Calculated properties

formula; space group; system; experimental value; functional; remark; result
Hg2Cs2Br2I3Cl; #6; -; -; PBEsol+D3; doubtful; harmonic mean of the directional hole effective masses 2.114 mₑ
AgLaO3; #167; -; -; r2SCAN meta-GGA; -; DOS within ~0.2 eV of E_F 0.177 states/eV per atom
Ca2Mg2AsS2Cl; Imm2; -; -; vdW-DF3-opt1; -; formation energy -1.69 eV/atom
CsCaSCl; #160; -; -; r2SCAN+rVV10; -; formation energy -2.27 eV/atom
NaLiS; P4/nmm; -; -; mBEEF; -; calculated E_gap 4.38 eV
Ca2LaNbO6; R3; -2% biaxial strain in the (0001) plane; -; r2SCAN meta-GGA; -; "minimum optical phonon frequency ω_min at the Γ point (imaginary modes negative) 131.9 cm^-1; relative permittivity ε_r (electronic contribution, averaged over directions) 4.151; mean long-wavelength refractive index 2.037; birefringence (n_e − n_o) -0.031"
gamma-Ge3N4; Fd-3m; +1% uniaxial strain along [001]; unstrained Ge3N4 (Fd-3m): highest zone-centre phonon 856 cm⁻¹ (powder, Raman spectroscopy); GGA-PBEsol; without LO-TO splitting; highest-frequency Γ mode without LO–TO splitting 820 cm^-1
MgRuAgSi; F-43m; -; -; SevenNet-0 (machine-learned potential); -; formation energy -0.10 eV/atom
Cd3Mg2S5; #160; at a pressure of 2 GPa; -; DD-r2SCANH; -; calculated lowest direct band-gap energy E_dir 3.509 eV
Bi2Sc4AsTe; #65; -; -; HISS; -; minimum optical phonon frequency ω_min at the Γ point (imaginary modes negative) 65.65 cm^-1
B7PSb6; #119; -; -; HSE06 hybrid DFT; -; "calculated lowest direct band-gap energy E_dir 0.673 eV; harmonic mean of the directional hole effective masses 0.221 mₑ"
Ga2In3AlAs2P4; #5; -; -; r2SCAN meta-GGA; -; atomic volume 23.7 Å3/atom
SnZrHfS6; #8; -; -; rVV10; -; average electron effective mass 0.62 mₑ
Al2Pd2VTa; #115; -; -; DFT-LDA; -; formation energy -0.22 eV/atom
CsBr3; #2; -; -; GGA-PBEsol; -; minimum optical phonon frequency ω_min at the Γ point (imaginary modes negative) 16.07 cm^-1
NiCo2W; #123; -; -; PET-OMat-S (machine-learned potential); -; bulk elastic modulus 248 GPa